formula  space group  system  theory  remark  result  expt.
Si4Ge3Sn  #38  -  mBEEF  -  atomic volume 22.5 Å^3/atom  -
Fe2Pd3Au  #123  AFM, alternating (110) planes  DFT (PBEsol)  -  magnetic moment per atom 0.00 μB per atom  -
Ba4RhP  #12  -  MACE-MPA-0 (machine-learned potential)  -  atomic volume 47.9 Å^3/atom  -
Co5Ni4  I4/mmm  -  DFT (PBEsol)  -  unit cell dimension a 7.333 Å; c-axis length 3.465 Å; theoretical density 9.436 g cm⁻³; mean nearest-neighbour (NN) spacing 2.433 Å; shortest Ni–X distance (X in the first shell) 2.432 Å; longest Ni–neighbour distance in the first coordination sphere 2.469 Å  -
Y4Si5Ge  C2/m  -  r2SCAN meta-GGA  -  shortest Si–X distance (X in the first shell) 2.403 Å; longest Si–neighbour distance in the first coordination sphere 3.015 Å  -
Cu2GaMnSe4  #42  -  SOGGA11  -  density of states within about 0.4 eV of the Fermi energy 0.363 states/eV per atom; spin polarization near E_F 66.04 %; max. atomic spin moment m_s 3.858 μB  -
CuAlF4  #215  P = 6 GPa  SevenNet-l3i5 (machine-learned potential)  -  atomic volume 13.1 Å^3/atom  -
stannite Cu2ZnSiTe4  #121  +3% [110] uniaxial strain  HSE06 hybrid DFT  -  computed band gap 0.88 eV  unstrained Cu2ZnSiTe4 (tetragonal, I-42m): band gap 1.47 eV
C2H4N4  #14  P = 1.5 GPa  CHGNet 0.3.0+D3(BJ) (machine-learned potential)  -  atomic volume 9.2 Å^3/atom  C2H4N4 (P21/c) at ambient pressure: volume 8.89 Å³/atom (293 K, diffraction)
PbH3Br  #36  -  HSE06+D3  -  conduction-band effective mass 0.38 m0  -
KYbBr3  #221  (111) in-plane biaxial strain of +0.75%  GAM  doubtful  harmonic mean of the directional hole effective masses 1.489 m0  -
C11H6ClO3P  P-1  -  DFT-LDA  -  computed band gap 2.35 eV  -
HfTiRhAg3  #99  -  r2SCAN meta-GGA  -  reflectance at 589 nm 51.37 %; imaginary part of the refractive index at 589 nm 2.938; imaginary part of the refractive index at 193 nm 2.238  -
RbTlAg2Te2  #51  P2/m site ordering, fraction of unlike pairs = 50%  HSE06 hybrid DFT  -  atomic volume 33.2 Å^3/atom  -
C10H4N2S2  #14  -  r²SCAN+rVV10  -  computed band gap 1.95 eV  -
C7H6N4O  #2  -  HSE06+D3  -  computed lowest direct bandgap 3.187 eV  -
Sn2TeSe6  P-31m  -  GW (G0W0@HSE06)  -  computed band gap 0.90 eV  -
Mo4Ru3Al  #47  -  r2SCAN meta-GGA  -  density of states within about 0.2 eV of the Fermi energy 1.103 states/eV per atom  -
Ru3Ga2B2  Cmmm  +3.6% uniaxial strain along [001], other dimensions held  HSE06 hybrid DFT  -  computed band gap 0.00 eV  -
In4P2BiSb  #25  -  PBEsol+D3(BJ)  -  atomic volume 30.0 Å^3/atom  -
TaNbN2  #164  -  DFT (PBEsol)  -  ΔE_f -1.19 eV/atom  -
PuSi2  P6/mmm  -  rMS-RPBEl  not the ground state  magnetic moment per atom 1.83 μB per atom  -
cubic double perovskite Sr2AlNbO6  -  (001) in-plane biaxial strain of +1.5%  HSE06 hybrid DFT  -  atomic volume 12.0 Å^3/atom  -
CsLaZnF6  P312  -  PET-MAD-S 1.6+D3(BJ) (machine-learned potential)  -  atomic volume 21.1 Å^3/atom  -